Relaxed structures from a DFT study of Fe on Nb's site in LiNbO3 (R3c)

They can include metastable forms and reference structures, such as a clean host or a free molecule. Learned potentials proposed many of the starting structures, and made any amorphous part.

A periodic cell (FeLi38Nb37O114, charge +2, atomic moments summing to 4.5 μB), relaxed in r2SCAN:
190
Lattice="7.7065 10.3818 4.6279 12.8441 -1.4831 -4.6279 -5.1376 11.8649 -4.6279" pbc="T T T"
O 8.367 9.025 -7.658
O 6.199 10.488 -7.627
O 8.553 11.627 -7.63
Li 5.087 8.908 -6.991
Li 10.272 8.859 -6.976
Li 7.753 13.378 -6.98
Fe 7.71 10.363 -6.536
Nb 10.281 5.922 -6.242
Nb 2.561 10.38 -6.24
Nb 10.281 14.842 -6.24
O 6.918 9.156 -5.453
O 7.032 11.709 -5.457
O 12.153 3.026 -5.358
O 9.287 4.571 -5.359
O 6.837 5.749 -5.359
O 11.949 5.764 -5.352
O 4.55 7.529 -5.389
O 9.592 7.498 -5.387
O 1.587 9.018 -5.351
O 11.762 9.069 -5.384
O -0.888 10.211 -5.358
O 4.273 10.185 -5.389
O 9.107 10.256 -5.445
O 1.888 11.917 -5.358
O 12.145 11.941 -5.358
O 4.134 13.451 -5.358
O 9.261 13.459 -5.388
O 6.816 14.563 -5.387
O 11.948 14.657 -5.358
O 9.584 16.368 -5.352
O 11.853 17.911 -5.358
Li 10.276 2.968 -4.623
Li 2.59 7.41 -4.634
Li 7.75 7.397 -4.616
Li 12.843 7.435 -4.635
Li 5.108 11.831 -4.611
Li 0.002 11.865 -4.623
Li 10.256 11.91 -4.6
Li 7.692 16.309 -4.633
Li 12.843 16.315 -4.624
Nb 10.281 0.009 -3.932
Nb 7.708 4.442 -3.919
Nb 12.832 4.451 -3.916
Nb 10.286 8.838 -3.916
Nb 0.005 8.91 -3.913
Nb 5.087 8.92 -3.914
Nb -2.567 13.339 -3.931
Nb 2.563 13.349 -3.919
Nb 7.745 13.397 -3.92
Nb 12.846 13.351 -3.921
Nb 10.279 17.785 -3.915
Nb 15.404 17.795 -3.938
O 13.84 3.095 -3.051
O 3.251 6.007 -3.058
O 8.396 5.982 -3.051
O 6.15 7.565 -3.105
O 8.581 8.723 -3.084
O 13.722 8.711 -3.058
O 10.918 10.442 -3.109
O 5.839 10.455 -3.084
O 3.553 11.984 -3.05
O 8.694 11.973 -3.092
O 6.045 13.144 -3.103
O 11.167 13.178 -3.054
O 6.145 16.43 -3.056
O 10.95 19.338 -3.051
O 8.624 -0.189 -3.04
O 5.808 1.537 -3.046
O 10.989 1.509 -3.029
O 3.556 3.091 -3.04
O 8.712 3.068 -3.047
O 6.035 4.264 -3.042
O 11.165 4.253 -3.034
O 13.518 5.99 -3.038
O 0.996 7.546 -3.038
O 11.247 7.518 -3.034
O -1.674 8.718 -3.049
O 3.461 8.746 -3.035
O 16.096 10.433 -3.039
O 0.67 10.451 -3.031
O -1.616 11.979 -3.032
O 13.838 11.992 -3.04
O 0.872 13.168 -3.046
O 16.314 13.159 -3.045
O -1.907 14.874 -3.041
O 3.246 14.887 -3.041
O 8.416 14.886 -3.035
O 13.536 14.905 -3.046
O 0.996 16.447 -3.047
O 11.284 16.443 -3.031
O 16.403 16.458 -3.044
O 3.466 17.621 -3.04
O 8.603 17.613 -3.038
O 13.751 17.653 -3.038
Li 7.696 1.473 -2.308
Li -0.003 5.935 -2.305
Li 5.141 5.946 -2.327
Li 10.27 5.91 -2.285
Li 15.413 5.928 -2.306
Li 2.553 10.398 -2.285
Li 7.708 10.383 -2.342
Li 12.827 10.378 -2.328
Li -0.004 14.845 -2.31
Li 5.147 14.824 -2.324
Li 10.298 14.839 -2.285
Li 15.427 14.826 -2.31
Li 7.711 19.285 -2.304
Nb -0.015 2.967 -1.612
Nb 5.132 2.968 -1.607
Nb 10.249 2.954 -1.611
Nb 2.552 7.398 -1.593
Nb 7.7 7.423 -1.619
Nb 12.87 7.411 -1.592
Nb 17.986 7.402 -1.614
Nb -0.002 11.893 -1.61
Nb 5.147 11.869 -1.619
Nb 10.269 11.858 -1.622
Nb 15.413 11.858 -1.608
Nb 2.573 16.316 -1.608
Nb 7.699 16.34 -1.591
Nb 12.872 16.299 -1.612
Nb 5.147 20.775 -1.614
O 6.701 6.061 -0.754
O 11.947 11.673 -0.754
O 4.466 13.415 -0.752
O 1.88 0.066 -0.737
O 4.126 1.607 -0.707
O 1.645 2.775 -0.7
O 6.806 2.783 -0.731
O 4.448 4.504 -0.731
O 9.603 4.488 -0.719
O 1.571 6.044 -0.724
O 11.852 6.055 -0.732
O 4.241 7.242 -0.738
O 9.373 7.229 -0.738
O 14.532 7.24 -0.723
O 17.325 8.938 -0.7
O 1.886 8.957 -0.732
O 7.02 8.96 -0.746
O 12.159 8.953 -0.74
O 4.141 10.517 -0.739
O 9.279 10.5 -0.75
O 14.425 10.499 -0.73
O 19.554 10.492 -0.735
O 1.65 11.688 -0.717
O 6.817 11.69 -0.745
O 17.096 11.669 -0.704
O 9.603 13.405 -0.74
O 14.737 13.4 -0.731
O 1.574 14.959 -0.732
O 6.718 14.955 -0.738
O 11.863 14.975 -0.719
O 4.243 16.143 -0.729
O 9.381 16.14 -0.73
O 1.895 17.869 -0.712
O 7.016 17.867 -0.724
O 4.148 19.43 -0.707
O 1.684 20.586 -0.74
Li 2.56 4.442 0.014
Li 7.701 4.456 0.007
Li 5.136 8.906 0
Li 10.27 8.897 0
Li 15.425 8.897 0.015
Li 7.712 13.348 0.002
Li 12.841 13.341 0.006
Li 2.576 13.35 0.007
Li 5.135 17.809 0.013
Nb 5.137 5.935 0.698
Nb 10.28 5.938 0.711
Nb 2.569 10.375 0.71
Nb 7.705 10.382 0.701
Nb 12.841 10.38 0.699
Nb 5.14 14.83 0.699
Nb 10.268 14.834 0.711
O 3.462 5.746 1.585
O 5.822 7.472 1.578
O 10.961 7.473 1.588
O 3.558 9.019 1.588
O 8.705 9.025 1.576
O 13.844 9.025 1.587
O 6.029 10.196 1.576
O 11.168 10.205 1.578
O 8.383 11.926 1.577
O 6.128 13.468 1.58
O 8.599 14.654 1.589
O 5.816 16.376 1.585
Li 7.712 7.424 2.312
Li 5.143 11.855 2.316
Li 10.264 11.866 2.316
Li 7.71 10.378 4.58

A periodic cell (FeLi38Nb37O114, charge -4, atomic moments summing to 4.9 μB), relaxed in r2SCAN:
190
Lattice="7.7065 10.3818 4.6279 12.8441 -1.4831 -4.6279 -5.1376 11.8649 -4.6279" pbc="T T T"
Li 7.702 10.385 -9.109
O 8.383 8.938 -7.662
O 6.087 10.503 -7.685
O 8.629 11.718 -7.678
Li 5.221 8.908 -6.917
Li 10.213 8.963 -6.907
Li 7.678 13.264 -6.917
Nb 10.265 5.936 -6.25
Nb 2.567 10.384 -6.258
Fe 7.671 10.39 -6.309
Nb 10.275 14.821 -6.259
O 12.167 3.006 -5.375
O 9.276 4.547 -5.371
O 11.942 5.73 -5.364
O 6.795 5.75 -5.376
O 4.408 7.441 -5.363
O 1.57 9.017 -5.378
O 11.898 8.991 -5.359
O -0.914 10.181 -5.355
O 1.871 11.927 -5.374
O 12.17 11.901 -5.379
O 7.04 11.996 -5.353
O 4.15 13.476 -5.379
O 11.968 14.642 -5.371
O 9.599 16.364 -5.378
O 11.855 17.923 -5.384
O 9.592 7.428 -5.326
O 6.642 8.96 -5.322
O 9.452 10.141 -5.309
O 4.211 10.219 -5.337
O 9.322 13.479 -5.327
O 6.797 14.689 -5.341
Li 7.696 7.434 -4.659
Li 10.265 11.828 -4.671
Li 5.177 11.862 -4.685
Li 10.287 2.96 -4.617
Li 2.576 7.437 -4.608
Li 12.817 7.402 -4.605
Li -0.011 11.848 -4.624
Li 7.724 16.285 -4.609
Li 12.843 16.321 -4.625
Nb 12.899 4.452 -3.967
Nb -0.018 8.864 -3.966
Nb 5.27 8.904 -4.01
Nb 10.209 9.008 -3.998
Nb 7.667 13.233 -4.013
Nb 10.255 17.828 -3.967
Nb 10.281 -0.025 -3.912
Nb 7.706 4.449 -3.948
Nb -2.59 13.345 -3.906
Nb 2.582 13.339 -3.946
Nb 12.839 13.342 -3.946
Nb 15.436 17.82 -3.905
O 8.57 -0.171 -3.058
O 5.842 1.545 -3.053
O 10.955 1.547 -3.051
O 3.564 3.07 -3.059
O 8.685 3.084 -3.061
O 13.848 3.064 -3.053
O 6.023 4.27 -3.066
O 11.195 4.258 -3.062
O 13.554 5.978 -3.057
O 0.977 7.516 -3.058
O 11.32 7.538 -3.06
O 3.447 8.659 -3.063
O 0.683 10.418 -3.072
O 16.107 10.442 -3.06
O -1.564 11.972 -3.052
O 13.837 11.974 -3.066
O 0.901 13.17 -3.068
O 16.294 13.177 -3.062
O -1.856 14.9 -3.062
O 3.262 14.881 -3.06
O 8.355 14.904 -3.064
O 13.53 14.873 -3.064
O 0.991 16.416 -3.054
O 11.255 16.442 -3.077
O 3.451 17.612 -3.057
O 8.594 17.628 -3.065
O 13.724 17.597 -3.053
O 10.967 19.344 -3.057
O 3.259 5.946 -3.034
O 8.396 5.974 -3.048
O 6.124 7.499 -3.001
O -1.684 8.704 -3.041
O 8.598 8.706 -3.011
O 13.764 8.74 -3.035
O 5.821 10.44 -3.023
O 10.997 10.447 -3.009
O 3.544 11.975 -3.048
O 8.701 11.96 -3.009
O 6.014 13.16 -3.007
O 11.182 13.173 -3.038
O 6.098 16.436 -3.036
O 16.401 16.405 -3.037
Li 10.296 5.952 -2.355
Li 2.59 10.343 -2.356
Li 10.244 14.826 -2.356
Li 7.72 1.486 -2.316
Li 0.019 5.927 -2.306
Li 5.143 5.92 -2.302
Li 15.411 5.944 -2.303
Li 7.705 10.37 -2.308
Li 12.851 10.388 -2.293
Li 0.007 14.814 -2.316
Li 5.137 14.816 -2.31
Li 15.402 14.828 -2.312
Li 7.697 19.264 -2.306
Nb 12.768 7.421 -1.665
Nb 2.616 7.474 -1.673
Nb 7.735 16.242 -1.665
Nb 0.009 2.949 -1.619
Nb 5.145 2.958 -1.619
Nb 10.298 2.987 -1.639
Nb 7.697 7.405 -1.624
Nb 17.996 7.438 -1.621
Nb 0.008 11.83 -1.635
Nb 5.141 11.873 -1.625
Nb 10.262 11.863 -1.638
Nb 15.418 11.859 -1.623
Nb 2.567 16.311 -1.618
Nb 12.818 16.324 -1.636
Nb 5.107 20.763 -1.622
O 4.167 1.595 -0.759
O 9.576 4.517 -0.753
O 1.576 6.064 -0.758
O 14.505 7.219 -0.761
O 17.278 8.968 -0.753
O 1.693 11.688 -0.753
O 17.088 11.703 -0.759
O 11.845 14.931 -0.755
O 7.041 17.832 -0.757
O 1.882 0.058 -0.726
O 1.694 2.789 -0.75
O 6.825 2.8 -0.746
O 4.458 4.505 -0.743
O 6.726 6.027 -0.722
O 11.85 6.035 -0.73
O 4.254 7.231 -0.722
O 9.382 7.236 -0.731
O 7.021 8.943 -0.719
O 1.873 8.956 -0.732
O 12.158 8.952 -0.716
O 4.144 10.489 -0.744
O 9.287 10.485 -0.699
O 14.421 10.498 -0.742
O 19.561 10.498 -0.731
O 6.794 11.681 -0.7
O 11.95 11.674 -0.702
O 4.434 13.404 -0.729
O 9.582 13.403 -0.74
O 14.714 13.398 -0.748
O 1.589 14.932 -0.748
O 6.711 14.936 -0.729
O 4.251 16.13 -0.741
O 9.395 16.135 -0.737
O 1.876 17.836 -0.747
O 4.136 19.373 -0.722
O 1.669 20.582 -0.71
Li 7.713 4.441 0.006
Li 2.58 4.463 -0.018
Li 5.142 8.903 0.005
Li 10.274 8.889 0.016
Li 15.388 8.893 -0.013
Li 2.564 13.341 0.001
Li 7.708 13.339 0.004
Li 12.841 13.341 -0.005
Li 5.15 17.777 -0.008
Nb 5.145 5.931 0.698
Nb 10.271 5.927 0.687
Nb 2.577 10.377 0.684
Nb 7.732 10.378 0.68
Nb 12.834 10.394 0.696
Nb 5.138 14.821 0.697
Nb 10.281 14.817 0.685
O 3.469 5.767 1.572
O 5.837 7.46 1.585
O 10.951 7.469 1.573
O 3.567 9.013 1.565
O 8.688 8.99 1.611
O 13.82 9.009 1.57
O 6.032 10.186 1.596
O 11.171 10.201 1.605
O 8.403 11.917 1.582
O 6.124 13.453 1.579
O 8.596 14.64 1.564
O 5.833 16.352 1.571
Li 7.709 7.395 2.346
Li 5.138 11.855 2.323
Li 10.287 11.864 2.335

A periodic cell (FeLi38Nb37O114, charge +4, atomic moments summing to 2.9 μB), relaxed in r2SCAN with forces of up to 0.11 eV/Å left:
190
Lattice="7.7065 10.3818 4.6279 12.8441 -1.4831 -4.6279 -5.1376 11.8649 -4.6279" pbc="T T T"
O 8.588 9.052 -7.918
O 6.196 10.498 -7.712
O 8.516 11.628 -7.698
Li 10.38 8.84 -7.029
Li 7.734 13.371 -7.018
Li 5.021 9.07 -6.941
Fe 7.733 10.194 -6.876
Nb 10.279 5.932 -6.23
Nb 2.548 10.401 -6.231
Nb 10.233 14.836 -6.242
O 6.864 8.608 -6.116
O 9.596 7.528 -5.406
O 11.696 9.12 -5.389
O -0.879 10.224 -5.355
O 4.301 10.188 -5.408
O 8.952 10.4 -5.397
O 9.218 13.419 -5.389
O 6.809 14.493 -5.374
O 11.917 14.628 -5.37
O 11.847 17.907 -5.363
O 12.136 3.029 -5.343
O 9.284 4.588 -5.344
O 6.827 5.727 -5.336
O 11.945 5.767 -5.338
O 4.45 7.492 -5.342
O 1.597 9.032 -5.338
O 1.879 11.929 -5.337
O 12.155 11.967 -5.318
O 4.118 13.456 -5.336
O 9.583 16.349 -5.316
O 7.639 10.946 -5.205
Li 12.746 16.253 -4.761
Li 7.735 7.367 -4.651
Li 10.261 3.006 -4.631
Li 2.544 7.381 -4.633
Li 12.834 7.468 -4.647
Li -0.001 11.887 -4.616
Li 10.282 11.914 -4.597
Li 7.685 16.354 -4.626
Li 4.973 11.846 -4.508
Nb 15.607 17.728 -4.161
Nb 10.235 0.075 -3.991
Nb -2.554 13.349 -3.962
Nb 7.707 4.443 -3.898
Nb 12.813 4.46 -3.898
Nb 10.264 8.828 -3.894
Nb 0.029 8.921 -3.898
Nb 5 8.891 -3.903
Nb 2.533 13.368 -3.91
Nb 7.794 13.433 -3.876
Nb 12.84 13.405 -3.9
Nb 10.289 17.821 -3.918
O 6.136 7.578 -3.128
O -1.655 8.692 -3.055
O 8.542 8.727 -3.103
O 13.702 8.715 -3.056
O 5.787 10.437 -3.104
O 10.89 10.452 -3.108
O 6.065 13.094 -3.147
O 13.539 15.007 -3.065
O 6.158 16.435 -3.052
O 10.94 19.372 -3.051
O 8.622 -0.18 -3.033
O 5.809 1.542 -3.042
O 10.979 1.503 -3.017
O 3.554 3.097 -3.03
O 8.712 3.065 -3.032
O 13.829 3.09 -3.038
O 6.029 4.266 -3.022
O 11.161 4.251 -3.002
O 3.239 6.011 -3.04
O 8.392 5.982 -3.041
O 13.513 5.987 -3.018
O 1.002 7.543 -3.033
O 11.226 7.521 -3.014
O 3.416 8.771 -2.994
O 16.084 10.444 -3.045
O 0.656 10.463 -3.005
O -1.61 12.004 -3.038
O 3.531 12.008 -3.042
O 8.721 12.013 -3.027
O 13.829 12.027 -3.027
O 0.857 13.198 -3.025
O 11.187 13.22 -3.017
O 16.304 13.168 -3.049
O -1.932 14.871 -3.043
O 3.245 14.91 -3.02
O 8.45 14.91 -3.005
O 16.415 16.443 -3.05
O 0.99 16.468 -3.03
O 11.407 16.532 -3.046
O 3.46 17.647 -3.023
O 8.628 17.605 -3.029
O 14.131 18.113 -2.567
Li 7.672 10.393 -2.395
Li 12.795 10.393 -2.376
Li 7.693 1.491 -2.294
Li -0.03 5.944 -2.291
Li 10.258 5.906 -2.256
Li 15.416 5.935 -2.321
Li 5.141 5.958 -2.326
Li 5.164 14.799 -2.344
Li -0.036 14.886 -2.295
Li 15.423 14.854 -2.299
Li 7.726 19.27 -2.324
Li 2.527 10.411 -2.244
Li 10.307 14.864 -2.24
Nb 10.246 2.943 -1.593
Nb -0.029 2.983 -1.608
Nb 5.123 2.989 -1.603
Nb 2.525 7.385 -1.565
Nb 7.687 7.429 -1.625
Nb 12.87 7.417 -1.587
Nb 17.97 7.412 -1.618
Nb -0.021 11.928 -1.591
Nb 5.14 11.858 -1.62
Nb 10.266 11.862 -1.597
Nb 15.391 11.884 -1.639
Nb 2.586 16.291 -1.629
Nb 7.702 16.353 -1.576
Nb 12.842 16.285 -1.546
O 1.897 0.067 -0.782
O 6.68 6.071 -0.757
O 19.536 10.499 -0.754
O 11.966 11.675 -0.755
O 4.478 13.427 -0.774
O 4.124 1.605 -0.715
O 1.639 2.779 -0.713
O 6.797 2.793 -0.718
O 4.428 4.503 -0.713
O 9.611 4.482 -0.693
O 1.556 6.028 -0.703
O 11.845 6.066 -0.723
O 4.225 7.244 -0.731
O 9.354 7.224 -0.73
O 14.537 7.242 -0.713
O 17.307 8.939 -0.704
O 1.866 8.956 -0.715
O 7.015 8.962 -0.741
O 12.161 8.955 -0.732
O 4.126 10.523 -0.733
O 9.29 10.501 -0.722
O 14.444 10.496 -0.724
O 1.628 11.694 -0.704
O 6.811 11.683 -0.748
O 17.093 11.696 -0.719
O 9.615 13.412 -0.708
O 14.735 13.397 -0.718
O 1.576 14.987 -0.717
O 6.713 14.969 -0.74
O 11.874 14.963 -0.686
O 9.395 16.127 -0.728
O 4.235 16.174 -0.722
O 1.832 17.871 -0.653
O 7.042 17.891 -0.727
O 4.228 19.381 -0.738
O 1.66 20.549 -0.721
Li 10.276 8.888 -0.058
Li 2.535 4.434 0.023
Li 7.689 4.486 -0.017
Li 5.127 8.909 -0.004
Li 15.435 8.89 0.013
Li 2.577 13.344 -0.003
Li 7.701 13.337 -0.002
Li 12.831 13.333 0.033
Li 5.24 17.758 0.029
Nb 5.113 5.937 0.701
Nb 10.28 5.936 0.717
Nb 2.555 10.378 0.718
Nb 7.703 10.388 0.695
Nb 12.899 10.4 0.658
Nb 5.135 14.83 0.696
Nb 10.237 14.839 0.746
O 3.449 5.739 1.612
O 5.799 7.482 1.567
O 10.979 7.479 1.576
O 3.546 9.025 1.599
O 8.7 9.031 1.59
O 13.844 9.037 1.604
O 6.031 10.193 1.588
O 11.178 10.223 1.56
O 8.368 11.933 1.574
O 6.121 13.475 1.574
O 8.573 14.674 1.606
O 5.807 16.377 1.589
Li 7.689 7.44 2.104
Li 5.13 11.856 2.25
Li 10.253 11.896 2.272
Nb 10.376 8.994 2.921
Li 7.708 10.382 4.355

A periodic cell (FeLi38Nb37O114, charge +6, atomic moments summing to 4.5 μB), relaxed in r2SCAN:
190
Lattice="7.7065 10.3818 4.6279 12.8441 -1.4831 -4.6279 -5.1376 11.8649 -4.6279" pbc="T T T"
O 8.592 9.088 -7.948
O 6.16 10.425 -7.792
O 8.485 11.662 -7.719
O 6.529 7.694 -7.094
Fe 7.715 10.263 -7.076
Li 10.389 8.838 -7.021
Li 7.715 13.428 -7.015
Li 4.919 9.091 -6.931
Nb 10.251 5.976 -6.228
O 6.866 8.598 -6.174
Nb 2.538 10.388 -6.226
Nb 10.214 14.817 -6.229
O 4.48 7.505 -5.36
O 9.553 7.593 -5.407
O 11.687 9.109 -5.355
O -0.872 10.229 -5.351
O 4.306 10.174 -5.405
O 8.695 10.477 -5.375
O 9.202 13.395 -5.379
O 6.813 14.492 -5.353
O 11.907 14.613 -5.355
O 12.114 3.044 -5.331
O 9.249 4.617 -5.345
O 6.798 5.733 -5.304
O 11.897 5.79 -5.315
O 1.592 9.029 -5.32
O 7.532 11.097 -5.279
O 1.881 11.928 -5.334
O 12.152 11.96 -5.295
O 4.11 13.445 -5.328
O 9.579 16.329 -5.291
O 11.854 17.892 -5.337
Li 12.759 16.24 -4.797
Li 10.256 3.054 -4.646
Li 2.535 7.374 -4.639
Li 12.867 7.417 -4.612
Li 0.036 11.841 -4.598
Li 7.679 16.328 -4.624
Li 7.756 7.309 -4.516
Li 4.947 11.836 -4.495
Li 10.338 11.988 -4.479
Nb 10.183 0.133 -4.045
Nb -2.443 13.356 -4.048
Nb 7.722 4.431 -3.901
Nb 12.8 4.462 -3.892
Nb 0.019 8.916 -3.885
Nb 4.972 8.884 -3.875
Nb 2.519 13.339 -3.905
Nb 12.834 13.423 -3.898
Nb 10.277 17.793 -3.903
Nb 10.31 8.786 -3.844
Nb 7.782 13.446 -3.845
O 6.13 7.579 -3.12
O -1.68 8.701 -3.053
O 8.548 8.73 -3.117
O 5.804 10.434 -3.126
O 10.882 10.441 -3.099
O 6.054 13.094 -3.128
O 8.626 -0.197 -3.029
O 5.81 1.545 -3.046
O 10.986 1.465 -2.985
O 3.539 3.095 -3.005
O 8.708 3.056 -3.028
O 13.819 3.102 -3.02
O 11.146 4.231 -3.002
O 6.022 4.275 -3.006
O 3.231 6.015 -3.032
O 8.385 5.978 -3.035
O 13.503 5.992 -3.018
O 0.977 7.541 -3.01
O 11.227 7.471 -2.969
O 13.694 8.704 -3.043
O 3.389 8.77 -2.976
O 16.076 10.446 -3.043
O 0.634 10.468 -2.999
O -1.65 12.005 -2.995
O 3.522 11.989 -3.032
O 8.722 12.005 -3.034
O 13.816 12.021 -3.02
O 0.844 13.185 -3.016
O 11.185 13.213 -3.006
O 16.286 13.182 -3.04
O -1.957 14.863 -3.032
O 3.247 14.885 -3.013
O 8.452 14.911 -2.981
O 13.531 15.017 -3.047
O 6.163 16.423 -3.033
O 0.981 16.459 -3.027
O 11.401 16.527 -3.008
O 16.353 16.52 -3.024
O 3.465 17.617 -3.038
O 8.625 17.603 -3.004
O 10.917 19.362 -3.042
Li 12.785 10.378 -2.367
Li 7.693 1.477 -2.276
Li 15.398 5.915 -2.326
Li -0.067 5.952 -2.283
Li 5.123 5.986 -2.315
Li 7.682 10.385 -2.35
Li 5.176 14.791 -2.338
Li -0.041 14.877 -2.286
Li 15.424 14.889 -2.311
Li 7.736 19.261 -2.303
Li 10.25 5.869 -2.231
Li 2.504 10.42 -2.227
Li 10.283 14.842 -2.217
Nb 15.35 11.911 -1.671
Nb 2.598 16.249 -1.655
Nb 10.248 2.924 -1.579
Nb -0.038 3 -1.593
Nb 5.161 3.037 -1.63
Nb 7.682 7.427 -1.611
Nb 12.886 7.399 -1.56
Nb 17.925 7.404 -1.62
Nb -0.038 11.919 -1.571
Nb 5.133 11.855 -1.609
Nb 10.255 11.858 -1.576
Nb 7.702 16.349 -1.557
Nb 2.512 7.38 -1.548
Nb 12.806 16.232 -1.505
O 1.899 0.065 -0.78
O 19.525 10.506 -0.754
O 11.962 11.664 -0.756
O 4.474 13.42 -0.757
O 4.285 19.342 -0.777
O 4.163 1.584 -0.709
O 1.626 2.785 -0.693
O 6.796 2.791 -0.707
O 4.416 4.488 -0.695
O 9.62 4.472 -0.692
O 1.527 6.031 -0.692
O 11.854 6.046 -0.705
O 6.675 6.078 -0.743
O 4.213 7.226 -0.721
O 9.346 7.221 -0.72
O 14.554 7.22 -0.703
O 12.173 8.947 -0.727
O 17.291 8.941 -0.707
O 1.864 8.954 -0.702
O 7.008 8.96 -0.729
O 4.129 10.517 -0.72
O 9.29 10.488 -0.715
O 14.455 10.494 -0.72
O 1.619 11.68 -0.697
O 6.81 11.68 -0.749
O 17.082 11.736 -0.722
O 9.598 13.398 -0.684
O 14.716 13.399 -0.707
O 11.853 14.915 -0.656
O 1.569 14.987 -0.701
O 6.705 14.974 -0.712
O 9.398 16.114 -0.715
O 4.227 16.177 -0.71
O 1.827 17.862 -0.688
O 7.049 17.892 -0.713
O 1.636 20.546 -0.684
Li 10.287 8.877 -0.087
Li 2.515 4.448 0.044
Li 7.7 4.485 -0.014
Li 5.114 8.888 -0.014
Li 15.439 8.866 0.019
Li 2.57 13.34 -0.019
Li 7.684 13.337 0.01
Li 12.811 13.309 0.044
Li 5.269 17.741 0.038
Nb 2.798 19.201 0.31
Nb 12.935 10.402 0.642
Nb 5.097 5.93 0.717
Nb 10.293 5.922 0.723
Nb 2.541 10.38 0.726
Nb 7.693 10.393 0.697
Nb 5.128 14.838 0.708
Nb 10.219 14.838 0.773
O 11.185 10.241 1.547
O 3.437 5.727 1.632
O 5.785 7.477 1.578
O 10.979 7.485 1.567
O 3.54 9.018 1.609
O 8.689 9.044 1.616
O 13.842 9.034 1.618
O 6.043 10.189 1.621
O 8.35 11.939 1.592
O 6.106 13.487 1.59
O 8.551 14.684 1.623
O 5.759 16.404 1.608
Li 7.683 7.431 1.912
Li 5.131 11.854 2.213
Li 10.234 11.901 2.2
Nb 10.424 9.024 2.876
Li 7.696 10.38 4.056
